Computed values

At the MS-PBEl level, Sc8Zr2LiZn (space group I4/mmm) shows an electronic density of states near the Fermi level (within about 0.4 eV) of 1.267 states/eV per atom. According to r²SCAN+SOC, Ta2NbCN2 (space group Pm) has an electronic density of states near the Fermi level (within about 0.4 eV) of 0.232 states/eV per atom. According to DFT-HSE06, rhombohedral Al (space group R-3m) has an electronic density of states near the Fermi level (within about 0.4 eV) of 0.178 states/eV per atom. According to PBEsol+SOC, orthorhombic Co3NiCu2Sn2 (space group Fmmm) has an electronic density of states near the Fermi level (within about 0.4 eV) of 1.047 states/eV per atom, a maximum local spin moment of 0.627 Bohr magnetons and a largest orbital moment magnitude on any atom of 0.046 Bohr magnetons. According to optB88-vdW, ZnAu (space group R-3m) (1 + 1 superlattice) has an electronic density of states near the Fermi level (within about 0.4 eV) of 0.305 states/eV per atom. According to DFT-HSE06, Pt3RhCu2Al6 (space group I4mm) (+1% biaxial strain in the (001) plane) has an electronic density of states near the Fermi level (within about 0.4 eV) of 0.277 states/eV per atom, an energy difference ΔE with respect to the unstrained lattice of 1.741 meV atom⁻¹ and an avg. in-plane stress (+ = tension) of 2.106 GPa. According to HLE17, rhombohedral In6AlN6Sb (space group R3m) has an electronic density of states near the Fermi level (within about 0.4 eV) of 0.120 states/eV per atom. At the DFT-PBEsol level, tetragonal Ti2Mn2AlGa3 (space group I4mm) shows an electronic density of states near the Fermi level (within about 0.4 eV) of 0.681 states/eV per atom, a spin polarization near the Fermi level of -8.22 %, an arithmetic mean of the Voigt and Reuss shear moduli of 75.47 GPa, a VRH-averaged elastic modulus E of 190.4 GPa, a Γ-point frequency of the computational cell's topmost phonon branch of 321.9 cm-1 and a maximum local spin moment of 2.395 Bohr magnetons. At the MS-PBEl level, monoclinic Pd6AgAu3Sn2 (space group Cm) shows an electronic density of states near the Fermi level (within about 0.4 eV) of 0.317 states/eV per atom. According to r²SCAN-L, alpha-Ti has an electronic density of states near the Fermi level (within about 0.4 eV) of 1.266 states/eV per atom. At the DFT-HSE06 level, TaAu4 (space group C2/m) (on the lattice of VAu4) shows an electronic density of states near the Fermi level (within about 0.4 eV) of 0.612 states/eV per atom. At the DFT-PBEsol level, tetragonal Zr4CoPd (space group I422) shows an electronic density of states near the Fermi level (within about 0.4 eV) of 1.244 states/eV per atom and a Γ-point frequency of the computational cell's topmost phonon branch of 219.9 cm-1. At the r²SCAN-L level, trigonal Ga5B3N6As2 (space group P3m1) shows an electronic density of states near the Fermi level (within about 0.4 eV) of 0.070 states/eV per atom. In the lab, Mn3B4 (Immm) shows an ordered moment of 0.44 μB (orthorhombic, for Mn, 4.2 K, Mn II site). According to DFT-HSE06, orthorhombic Mn3B4 (space group Immm) has an electronic density of states near the Fermi level (within about 0.4 eV) of 0.218 states/eV per atom, a spin polarization near the Fermi level of -2.63 % and a maximum local spin moment of 3.404 Bohr magnetons. At the DFT-r2SCAN level, tetragonal Hf4CoAg (space group P4/mmm) shows an electronic density of states near the Fermi level (within about 0.4 eV) of 0.621 states/eV per atom, a spin polarization near the Fermi level of -3.93 % and a maximum local spin moment of 1.406 Bohr magnetons. At the DFT-r2SCAN level, LaCo2Ge2 (space group I4/mmm) shows an electronic density of states near the Fermi level (within about 0.4 eV) of 0.761 states/eV per atom and a Γ-point frequency of the computational cell's topmost phonon branch of 283.0 cm-1. At the HISS level, cubic CrTe2 (space group Pa-3) shows an electronic density of states near the Fermi level (within about 0.4 eV) of 0.293 states/eV per atom, a spin polarization near the Fermi level of 98.47 % and a maximum local spin moment of 4.122 Bohr magnetons. According to DFT-HSE06, hexagonal TaZrC2 (space group P-6) has an electronic density of states near the Fermi level (within about 0.4 eV) of 0.327 states/eV per atom. According to HSE06+D3(BJ), monoclinic Nb4Se3S5 (space group Cm) has an electronic density of states near the Fermi level (within about 0.4 eV) of 0.406 states/eV per atom and an E_mix (ref. NbSe2 and NbS2, both P-3m1) of 1.078 meV atom⁻¹. According to PBEsol+SOC, CoTe5 (space group P2/m) has an electronic density of states near the Fermi level (within about 0.4 eV) of 0.639 states/eV per atom. According to r²SCAN+D3(BJ), tetragonal BaZn3Ga (space group I4mm) has an electronic density of states near the Fermi level (within about 0.4 eV) of 0.520 states/eV per atom. According to optB88-vdW, monoclinic Au10InSn (space group C2/m) has an electronic density of states near the Fermi level (within about 0.4 eV) of 0.310 states/eV per atom. At the DFT-PBEsol level, LiCu2BiS4 (space group I-42m) shows an electronic density of states near the Fermi level (within about 0.4 eV) of 0.535 states/eV per atom, an arithmetic mean of the Voigt and Reuss shear moduli of 14.90 GPa, a VRH-averaged elastic modulus E of 41.01 GPa, a stiffness matrix element C11 of 66.95 GPa, a stiffness matrix element C12 of 46.03 GPa and a stiffness matrix element C13 of 49.35 GPa. According to HSEsol, monoclinic Mn2BiS (space group C2/m) has an electronic density of states near the Fermi level (within about 0.4 eV) of 0.212 states/eV per atom, a spin polarization near the Fermi level of -7.19 % and a maximum local spin moment of 4.521 Bohr magnetons. According to HSEsol, tetragonal TiV3NiZn (space group I4/mmm) has an electronic density of states near the Fermi level (within about 0.4 eV) of 0.596 states/eV per atom. At the DFT-PBEsol level, tetragonal Ti3Mo2Al (space group P4/mmm) shows an electronic density of states near the Fermi level (within about 0.4 eV) of 1.006 states/eV per atom. At the MGGAC level, V2MnRu2Ir (space group I4/mmm) (remark: not the ground state) shows an electronic density of states near the Fermi level (within about 0.4 eV) of 0.733 states/eV per atom, a spin polarization near the Fermi level of 45.72 % and a maximum local spin moment of 3.878 Bohr magnetons. At the DFT-HSE06 level, cubic Ba2NbSnO6 (space group Fm-3m) shows an electronic density of states near the Fermi level (within about 0.4 eV) of 0.142 states/eV per atom. According to DFT-PBEsol, 312 MAX phase Ti3C2Ge (+0.8% (0001) biaxial strain) has an electronic density of states near the Fermi level (within about 0.4 eV) of 0.315 states/eV per atom, an energy difference ΔE with respect to the unstrained lattice of 1.932 meV atom⁻¹ and an avg. in-plane stress (+ = tension) of 3.268 GPa. At the optB88-vdW level, tetragonal Nb5Mn (space group P4/mmm) shows an electronic density of states near the Fermi level (within about 0.4 eV) of 1.029 states/eV per atom. In experiments on MnV2O4 (Fd-3m), the ordered moment is 4.2 μB (for Mn, roughly, at 5 K, by neutron diffraction, on a powder). At the r²SCAN+rVV10 level, cubic MnV2O4 (space group Fd-3m) (remark: not the ground state) shows an electronic density of states near the Fermi level (within about 0.4 eV) of 0.567 states/eV per atom, a spin polarization near the Fermi level of 98.96 % and a maximum local spin moment of 4.137 Bohr magnetons. At the DFT-r2SCAN level, ZrW2AlC2 (space group P63/mmc) (on the lattice of ZrTa2AlC2) shows an electronic density of states near the Fermi level (within about 0.4 eV) of 0.489 states/eV per atom.